Simulation summary

Crystal  Symmetry  Case  Functional  Remark  Result  observed
Mn2CoNi  P4/mmm  -  MACE-MPA-0 (machine-learned potential)  -  compression modulus 161 GPa  -
CsCl-type CoTi  -  (110) face, film thickness 8.4 Å  DFT (PBE)  -  near-Fermi-level density of states (DOS, window half-width ≈ 0.2 eV) 0.822 states/eV per atom; spin polarisation near the Fermi level 16.51 %; maximum atom-resolved spin moment 0.608 μ_B  -
Pt3SSe3Te2  P3m1, No. 156  -  PBE+D3(BJ)  -  near-Fermi-level density of states (DOS, window half-width ≈ 0.4 eV) 0.313 states/eV per atom  -
Zn2AsBr  P2, No. 3  -  HSEsol  -  theoretical band gap Eg 1.09 eV  -
gallium sulfide GaS  R-3m, No. 166  2D form, N = 2 layers  PBE+D3(BJ)  -  theoretical band gap Eg 1.99 eV  GaS (3-layer polytype, R-3m): band gap = 2.55 eV (film, room-temperature photoluminescence)
sodium lanthanum oxide NaLaO2  -  film with its surfaces parallel to the (110) planes, thickness of about 8 Å, with substitution of the outermost La by Lu  DFT (PBEsol)  -  ionization potential (IP) 4.39 eV  -
lead titanium tin oxide Pb3Ti2SnO9  Cmm2, No. 35  neutral antisite tin on the lead sublattice (Sn_Pb) (site 2 of 2), relative to the pure elements, supercell of 30 atoms  DFT (PBE)  -  E_form 0.08 eV  -
YInAlGaO6  R3, No. 146  tin incorporated on the indium sublattice (Sn_In), substituted fraction x = 1/4  TPSS  -  maximum atom-resolved spin moment 0.328 μ_B  -
Rh  -  (110) film, about 13 Å thick, with Ag for the outermost Rh  DFT (PBE)  -  near-Fermi-level density of states (DOS, window half-width ≈ 0.2 eV) 1.139 states/eV per atom  -
rock-salt SnSe  -  (110) face, film thickness 6.3 Å  DFT (PBE)  doubtful: it includes the strain energy of another functional's geometry  surface energy 0.43 J/m^2  -
indium aluminum oxide InAlO3  R3c, No. 161  neutral aluminum vacancy defect (Vac_Al), relative to the pure elements, supercell of 40 atoms  DFT (PBEsol)  -  E_form 12.43 eV  -
HfZr5N6  P-6m2  -  optB88-vdW  -  near-Fermi-level density of states (DOS, window half-width ≈ 0.4 eV) 0.283 states/eV per atom  -
hexagonal CsMgCl3  P6_3/mmc, No. 194  barium incorporated on the cesium sublattice (Ba_Cs), substituted fraction x = 1/6  DFT (PBE)  doubtful: the moment doesn't fit the electron count, so bands are partly filled on this k-mesh  total magnetic moment per cell 0.747 μ_B; maximum atom-resolved spin moment 0.166 μ_B  -
HfSn2SiO8  Cmm2  Al substituting for Sn (site 1 of 2), 1 in 8  DFT (PBEsol)  -  lattice constant a 6.522 Å; length of lattice vector b 6.547 Å; c lattice constant 6.133 Å; average bond length at the dopant site (6 nearest neighbors) 1.972 Å; change in cell volume per atom -1.490 %  -
Y6InAlN8  C2/m  neutral Li interstitial, 32-atom cell  DFT (PBEsol)  -  maximum host-atom displacement 0.226 Å  -
rutile-type SiO2  -  (110) face, film thickness 8.9 Å  DFT (PBEsol)  -  average nearest-neighbor distance 1.734 Å; z_max − z_min of the slab's atomic positions 8.257 Å; min. internuclear distance 1.675 Å  -